Calculated properties

At the r2SCAN meta-GGA level, Ti₃Pt₂NiGe₃ [I4̄m2, no. 119] shows a lattice parameter a of 4.117 angstrom, a unit-cell parameter c of 17.71 angstrom, a ρ_calc of 8.967 g/cm3, a mean NN distance of 2.511 angstrom, a minimum first-shell coordination distance d_min of Ni of 2.469 angstrom and a longest Ni bond length in the first coordination shell of 2.478 angstrom.
At the GGA-PBE level, ordered CsAuBr₂.₅Cl₀.₅ [Fmm2, no. 42] shows a lattice parameter a of 11.13 angstrom, a cell parameter along the b axis of 11.80 angstrom, a unit-cell parameter c of 11.20 angstrom, a ρ_calc of 4.941 g/cm3 and a mean NN distance of 2.758 angstrom.
At the GGA-PBE level, YScIn₂N₄ [Pmm2, no. 25] (+0.8% uniaxial strain along [100]) shows a lattice parameter a of 3.377 angstrom, a cell parameter along the b axis of 4.729 angstrom, a unit-cell parameter c of 6.573 angstrom, a ρ_calc of 6.635 g/cm3, a mean NN distance of 2.323 angstrom and a minimum first-shell coordination distance d_min of Sc of 2.271 angstrom.
At the GGA-PBE level, ZrTa₂N₃ [C2/m, no. 12] (at 2.5 GPa) shows a lattice parameter a of 13.75 angstrom, a cell parameter along the b axis of 3.160 angstrom, a unit-cell parameter c of 6.299 angstrom, a ρ_calc of 12.35 g/cm3, a mean NN distance of 2.198 angstrom and a minimum first-shell coordination distance d_min of Zr of 2.250 angstrom.
According to GGA-PBE, TiSnS₄ [I4̄m2, no. 119] (at 1.5 GPa) has a lattice parameter a of 4.906 angstrom, a unit-cell parameter c of 11.90 angstrom, a ρ_calc of 3.419 g/cm3, a mean NN distance of 2.434 angstrom, a minimum first-shell coordination distance d_min of S of 2.364 angstrom and a longest S bond length in the first coordination shell of 2.528 angstrom.
At the GGA-PBEsol level, CdIn2SnO6 [P-6m2] shows a lattice parameter a of 3.567 angstrom, a unit-cell parameter c of 12.53 angstrom, a ρ_calc of 6.700 g/cm3 and a mean NN distance of 2.078 angstrom.
At the GGA-PBE level, MgMn6Ga3As3 [P-6m2] (+0.8% biaxial strain in the (0001) plane) shows a lattice parameter a of 5.172 angstrom, a unit-cell parameter c of 8.271 angstrom, a ρ_calc of 6.827 g/cm3, a mean NN distance of 2.569 angstrom, a minimum first-shell coordination distance d_min of Mn of 2.532 angstrom and a longest Mn bond length in the first coordination shell of 2.662 angstrom.
According to GGA-PBEsol, VMoSiN [R3m, no. 160] (at 1.5 GPa) has a lattice parameter a of 2.798 angstrom, a unit-cell parameter c of 20.17 angstrom, a ρ_calc of 6.886 g/cm3 and a mean NN distance of 2.174 angstrom.
At the GGA-PBEsol level, ordered PbZr₀.₅Ti₀.₅O₃ [P4/mmm, no. 123] (at 2.5 GPa) shows a lattice parameter a of 4.030 angstrom, a unit-cell parameter c of 7.984 angstrom, a ρ_calc of 8.319 g/cm3, a mean NN distance of 2.131 angstrom, a minimum first-shell coordination distance d_min of Ti of 1.903 angstrom and a longest Ti bond length in the first coordination shell of 2.015 angstrom.
At the GGA-PBE level, ordered Ba₀.₅Ca₀.₅Si₂ [P2/m, no. 10] (+1% uniaxial strain along [010]) shows a lattice parameter a of 5.195 angstrom, a cell parameter along the b axis of 4.043 angstrom, a unit-cell parameter c of 6.848 angstrom, a ρ_calc of 3.346 g/cm3, a mean NN distance of 2.657 angstrom and a minimum first-shell coordination distance d_min of Si of 2.394 angstrom.
At the GGA-PBE level, Ga4Al2P3As3 [Cm] (+3% uniaxial strain along [010]) shows a lattice parameter a of 14.67 angstrom, a cell parameter along the b axis of 4.087 angstrom, a unit-cell parameter c of 9.410 angstrom, a ρ_calc of 3.987 g/cm3, a mean NN distance of 2.418 angstrom and a minimum first-shell coordination distance d_min of Ga of 2.392 angstrom.
According to GGA-PBEsol, MnZnTe₂ [P6̄m2, no. 187] has a lattice parameter a of 4.636 angstrom, a unit-cell parameter c of 6.019 angstrom, a ρ_calc of 5.565 g/cm3 and a mean NN distance of 2.677 angstrom.
As measured, PdSe2 (distorted pyrite-type orthorhombic, Pbca) has a density of 6.77 g/cm³. According to GGA-PBEsol, PdSe2 [Pa-3] has a lattice parameter a of 6.153 angstrom, a ρ_calc of 7.538 g/cm3, a mean NN distance of 2.492 angstrom, a minimum first-shell coordination distance d_min of Pd of 2.571 angstrom and a longest Pd bond length in the first coordination shell of 2.571 angstrom.
At the r2SCAN meta-GGA level, Ti₃N₂O₃ [Cm, no. 8] shows a lattice parameter a of 9.705 angstrom, a cell parameter along the b axis of 3.831 angstrom, a unit-cell parameter c of 9.844 angstrom, a ρ_calc of 3.986 g/cm3, a mean NN distance of 1.936 angstrom and an interaxial angle β in the conventional cell of 90.51 degrees.
At the GGA-PBEsol level, SnWO5 [Pmc21] (+3% biaxial strain in the (100) plane) shows a lattice parameter a of 3.553 angstrom, a cell parameter along the b axis of 5.342 angstrom, a unit-cell parameter c of 12.93 angstrom, a ρ_calc of 5.178 g/cm3, a mean NN distance of 1.862 angstrom and a longest O bond length in the first coordination shell of 2.051 angstrom.
According to PBE+D3(BJ), ordered W₀.₇₅Mo₀.₂₅Se₁.₅Te₀.₅ [Pmm2, no. 25] has a lattice parameter a of 3.332 angstrom, a cell parameter along the b axis of 13.08 angstrom, a unit-cell parameter c of 5.757 angstrom, a ρ_calc of 9.111 g/cm3, a mean NN distance of 2.562 angstrom and a minimum first-shell coordination distance d_min of W of 2.521 angstrom.
Measurements on InS (orthorhombic, Pnnm) find a density of 5.2 g/cm³ (298 K). According to r2SCAN meta-GGA, InS [I4/mcm] has a lattice parameter a of 7.877 angstrom, a unit-cell parameter c of 6.609 angstrom, a ρ_calc of 4.758 g/cm3, a mean NN distance of 2.697 angstrom, a minimum first-shell coordination distance d_min of S of 2.494 angstrom and a longest S bond length in the first coordination shell of 2.494 angstrom.
Experimentally, unstrained GeTe (rhombohedral, R3m) has a = 4.17, c = 10.66 Å. Experimentally, unstrained GeTe (rhombohedral, low-temperature, R3m) has a density of 6.29 g/cm³ (x-ray density). At the GGA-PBEsol level, α-GeTe [R3m] (+0.75% biaxial strain in the (0001) plane) shows a lattice parameter a of 4.194 angstrom, a unit-cell parameter c of 10.40 angstrom, a ρ_calc of 6.293 g/cm3, a mean NN distance of 2.841 angstrom, a minimum first-shell coordination distance d_min of Ge of 2.841 angstrom and a longest Ge bond length in the first coordination shell of 3.130 angstrom.
At the PBE+D3(BJ) level, LiHgB₂C₂ [P3̄m1, no. 164] (at 8 GPa) shows a lattice parameter a of 2.729 angstrom, a unit-cell parameter c of 8.796 angstrom, a ρ_calc of 7.411 g/cm3, a mean NN distance of 1.883 angstrom, a minimum first-shell coordination distance d_min of Hg of 2.729 angstrom and a longest Hg bond length in the first coordination shell of 2.729 angstrom.
Experimentally, NiCl2 (R-3m) has a = 3.48 Å and a density of 3.55 g/cm³. At the rev-vdW-DF2 level, CdCl2-type NiCl2 [R-3m] shows a lattice parameter a of 3.450 angstrom, a unit-cell parameter c of 17.01 angstrom, a ρ_calc of 3.683 g/cm3 and a mean NN distance of 2.384 angstrom.
According to GGA-PBEsol, ordered Ga₁.₅Al₀.₅O₃ [R3, no. 146] (+1.5% uniaxial strain along [0001]) has a lattice parameter a of 4.932 angstrom, a unit-cell parameter c of 13.54 angstrom, a ρ_calc of 5.800 g/cm3, a mean NN distance of 1.911 angstrom, a minimum first-shell coordination distance d_min of O of 1.886 angstrom and a longest O bond length in the first coordination shell of 2.107 angstrom.
At the PBE+U level, Li4V3Mn3O12 [F222] shows a lattice parameter a of 5.833 angstrom, a cell parameter along the b axis of 8.909 angstrom and a unit-cell parameter c of 17.44 angstrom.
At the PBE+U level, NaAg3Fe4F12 [Pm] shows a lattice parameter a of 5.686 angstrom, a cell parameter along the b axis of 8.205 angstrom, a unit-cell parameter c of 5.761 angstrom and an interaxial angle β in the conventional cell of 90.20 degrees.
At the GGA-PBEsol level, Ag₂CuSn [P3m1, no. 156] shows a lattice parameter a of 3.037 angstrom, a unit-cell parameter c of 8.762 angstrom, a ρ_calc of 9.442 g/cm3 and a mean NN distance of 2.719 angstrom.